Task: estimate the DFT-PBE result for MoO6Te (space group P4/mmm) (20 GPa).
Answer: volume change -8.123 %

Q: What does DFT-r2SCAN give for D019 SnV3 (4 GPa)?
A: The a-axis lattice constant is 5.569 Å, the c is 4.474 Å, the calculated density is 7.505 g/cc, the average distance from each atom to its closest neighbor is 2.589 Å, the smallest first-neighbour distance of tin is 2.789 Å and the maximum first-shell Sn–neighbour separation r_max is 2.846 Å.
Experiment gives SnV3 (P63/mmc) at ambient pressure a = 5.694, c = 4.555 Å (diffraction).

Task: estimate the PET-OMat-S (machine-learned potential) result for AuMg (space group P63/mmc).
Answer: atomic volume 21.4 Å³ per atom
Experiment gives AuMg (Pm-3m) a volume of 17.31 Å³/atom (diffraction).

Task: estimate the CHGNet 0.3.0 (machine-learned potential) result for fluorite-type Cl2Sr (-1% isotropic strain within the (001) plane).
Answer: atomic volume 28.7 Å³ per atom
As measured, unstrained Cl2Sr (Fm-3m) has a volume of 28.23 Å³/atom (diffraction).

Q: What does GFN1-xTB (tight binding) give for Si4Ge3C (space group P-43m) (+3% uniaxial strain along [111])?
A: The atomic volume is 19.8 Å³ per atom.

Task: estimate the DFT-PBE result for N2VW (space group P63/mmc) (+3.6% strain along [11-20], no Poisson relaxation).
Answer: electronic density of states near the Fermi level (within about 0.2 eV) 0.301 states/eV per atom, strain energy 22.78 meV atom⁻¹ and σ (uniaxial, tension positive) 20.84 GPa

Q: What does AM05 give for Ni (space group Fm-3m) (without spin polarization) (remark: doubtful)?
A: The electronic density of states near the Fermi level (within about 0.4 eV) is 2.190 states/eV per atom.

Task: estimate the DFT-r2SCAN result for La4O9Y2 (space group C2/m) (10 GPa).
Answer: hole effective mass (harmonic mean over directions) 1.561 mₑ

Task: estimate the WC result for BaMnSb2 (space group I4/mmm).
Answer: magnetization M 0.00 Bohr magnetons per atom

Q: What does PET-OMAD-S (machine-learned potential) give for PdSi (space group Fm-3m)?
A: The formation energy from the elements is -0.17 eV per atom.
Measurements on PdSi (Pnma) find a formation enthalpy of -57.8 kJ/mol.

Q: What does DFT-PBEsol give for BaPbS2 (space group R-3m) (-1% uniaxial strain along [11-20]) (remark: doubtful)?
A: The hole effective mass (harmonic mean over directions) is 0.357 mₑ.

Task: estimate the MACE-MPA-0 (machine-learned potential) result for CuGaSn2O6 (space group R3).
Answer: atomic volume 11.8 Å³ per atom

Task: estimate the DFT (LDA) result for Al4Cu15 (space group P4/mmm).
Answer: atomic volume 11.8 Å³ per atom

Q: What does DFT-r2SCAN give for ordered Mg0.5Zn0.5O (space group Cm)?
A: The smallest first-neighbour distance of zinc is 1.976 Å and the maximum first-shell Zn–neighbour separation r_max is 1.988 Å.

Q: What does GW (G0W0@PBE) give for cubic BaO3Zr (space group Pm-3m) (initial structure: P4mm)?
A: The calculated VBM–CBM gap is 4.52 eV.
When it is measured, the band gap is 5.3 eV (cubic perovskite).

Q: What does rev-vdW-DF2 give for CoO3Sb (space group P4mm) (+1.6% isotropic strain within the (001) plane)?
A: The lattice strain Δd/d_0 of the (001) planes is -1.493 %.

Q: What does HSE06@PBE give for a sheet of Ga6S2SeTe3 (remark: doubtful)?
A: The EA is 3.68 eV.

Q: What does DFT-PBEsol give for MgZn2O3 (space group P-3m1) (remark: without LO-TO splitting)?
A: The ω_max(Γ) is 560 cm-1.

Q: What does PET-MAD-S 1.6 (machine-learned potential) give for PbFCl-type BaBrF?
A: The atomic volume is 25.5 Å³ per atom.
Experiment gives it a volume of 25.20 Å³/atom (diffraction).

Task: estimate the PET-OMAD-S (machine-learned potential) result for ordered Hf0.5Ti0.5O2 (space group C2/m) (-1.5% axial strain in the [010] direction).
Answer: strain energy 2.120 meV atom⁻¹ and σ (uniaxial, tension positive) -3.458 GPa

Q: What does DFT-r2SCAN give for alpha-quartz O2Si (+0.5% isotropic strain within the (0001) plane)?
A: The atomic volume is 12.8 Å³ per atom.
Experiment gives unstrained O2Si (P3221) a volume of 12.56 Å³/atom (diffraction).

Q: What does DFT-PBEsol give for Cu3LiO2 (space group R-3m) (2.5 GPa)?
A: The calculated VBM–CBM gap is 1.27 eV.

Task: estimate the DFT-PBEsol result for Au3Zn (space group Pm-3m) (lattice parameters set to Au3Cd values) (remark: doubtful).
Answer: mean Fermi speed 9.841 10⁵ m/s

Task: estimate the SevenNet-0 (machine-learned potential) result for CNNb2 (space group Imm2) (+1% isotropic strain within the (001) plane).
Answer: strain energy 4.121 meV atom⁻¹ and direction-averaged in-plane stress σ_ip (positive for tension) 5.662 GPa